Simulation summary

According to PBEsol, Zr₂MoAu [#123] has a lowest optical phonon at the zone centre (negative if imaginary) of 103.2 cm⁻¹.
At the PBEsol level, Li2AgF3 [P-3m1] (at 4.5 GPa) (remark: doubtful) shows a hole mass (harmonic mean over directions) of 2.425 m_e.
According to HSE12, HfNiAgAl [#216] has a volume of 16 Å³/atom.
At the HSE06 level, LuTaN2O [P4mm] (at 10 GPa) shows an elastic constant C13 of 142.3 GPa, an elastic constant C33 of 201.4 GPa, an elastic constant C44 of 19.86 GPa and a Poisson's ratio (Hill average) of 0.373.
At the HSE06 level, Be2Zn5S4Se3 [R3m] shows a volume of 19 Å³/atom.
At the r2SCAN level, MgLa2Co2 [Cmmm] (-1.2% uniaxial strain along [001]) shows a net magnetic moment of 0.4 μB/atom.
At the PBEsol level, InAl₃N₄ [#6] shows a lattice constant a of 5.194 Å, a lattice constant b of 3.199 Å, a lattice constant c of 5.590 Å, a density of 4.501 g/cm³, a mean distance to the nearest neighbour of 1.914 Å and a β of the conventional cell of 90.33 °.
At the PBEsol level, In₂BSbAs₂ [#44] (-1% uniaxial strain along [100]) shows a density of states within about 0.2 eV of the Fermi level of 0.159 states/eV per atom, an energy relative to the unstrained cell of 0.512 meV/atom and a uniaxial stress, positive in tension of -0.530 GPa.
According to MACE-MPA-0 (machine-learned potential), Sr₂CuO₂ClBr [#107] has a volume of 20 Å³/atom.
According to PBEsol, CuRuFeAl [F-43m] has a bulk modulus of 188 GPa.
Measurements on unstrained CdSiO3 (P21/c) find a band gap of 5.1 eV (powder, 10 K, synchrotron UV-VUV luminescence excitation edge). According to PBEsol+D3, monoclinic CdSiO₃ (+2% uniaxial strain along [010]) has a calculated smallest direct gap of 2.670 eV.
At the HSE06 level, Ga₂In₂P₃As [#9] shows a formation energy of -0.4 eV/atom.
According to PBEsol, La₃YAu₄Si₄ [#12] has a density of states within about 0.4 eV of the Fermi level of 0.536 states/eV per atom.
At the SevenNet-0 (machine-learned potential) level, Ti6MnCo [I4/mmm] shows a lowest optical phonon at the zone centre (negative if imaginary) of 78.53 cm⁻¹.
According to r2SCAN, Hf₂RuAl₃ [#194] has a density of states within about 0.4 eV of the Fermi level of 0.676 states/eV per atom, a shear modulus (Hill average) of 98.60 GPa, a Young's modulus (Hill average) of 244.1 GPa, an elastic constant C11 of 264.4 GPa, an elastic constant C12 of 98.41 GPa and an elastic constant C13 of 93.39 GPa.
According to rSCAN, RbMgSb [P4/nmm] has a hole mass (harmonic mean over directions) of 0.525 m_e.